Calculated properties

| crystal | symmetry | case | measured | method | remark | result |
|---|---|---|---|---|---|---|
| GeSiW | Cm | - | - | DFT (PBE) | - | atomic volume 14.6 Å³/atom |
| InO$_{4}$ScZn | R3m | (11$\bar{2}$0) biaxial strain, ε$_{∥}$ = +2.25%, ε$_{⊥}$ = 0 | - | r2SCAN meta-GGA | doubtful: two programs disagree under PBEsol | energy relative to the unstrained structure 12.48 meV atom⁻¹ |
| AlAs$_{2}$Ga$_{2}$Sb | I$\bar{4}$m2 | (001)-plane biaxial strain: -0.5% | - | DFT (PBE) | - | atomic volume 25.6 Å³/atom |
| rutile-type silicon dioxide | - | - | shear modulus = 220 GPa (ultrasonic sound velocities), Young's modulus = 536.2 GPa (single crystal, Hill average of measured single-crystal constants), C11 = 453 GPa (stishovite (rutile structure), 298 K), C12 = 211 GPa (stishovite (rutile structure), 298 K), C13 = 203 GPa (stishovite (rutile structure), 298 K), C33 = 776 GPa (stishovite (rutile structure), 298 K) | PET-OMAD-S (machine-learned potential) | - | arithmetic mean of the Voigt and Reuss shear moduli 202.7 GPa; Young's modulus E in the Hill approximation 490.3 GPa; stiffness matrix element C11 399.6 GPa; stiffness matrix element C12 192.4 GPa; stiffness matrix element C13 179.9 GPa; stiffness matrix element C33 686.9 GPa |
| scandium orthoaluminate | C2/m | -1.5% strain applied along the [100] axis | - | rigid-ion Morse (force field) | - | energy relative to the unstrained structure 1.526 meV atom⁻¹; uniaxial normal stress (compression negative) -2.951 GPa |
| titanium orthosilicate | Cmmm | - | - | HSE06 hybrid DFT | - | calculated smallest valence-to-conduction band gap at the same k-point 2.684 eV |
| HgPbSSe | R3m | - | - | DFT (PBEsol) | - | density ρ 6.896 g cm⁻³; nearest-neighbor distance averaged over all atoms 2.672 Å; a-axis lattice constant 4.218 Å; c-axis lattice parameter 24.32 Å; average Hg-site bond length (4 nearest neighbors) 2.591 Å |
| GeSn | I$\bar{4}$m2 | (001)-plane biaxial strain: +1.6% | - | GFN1-xTB (tight binding) | - | energy relative to the unstrained structure 3.274 meV atom⁻¹; ⟨σ$_{∥}$⟩ (tension positive) 1.045 GPa |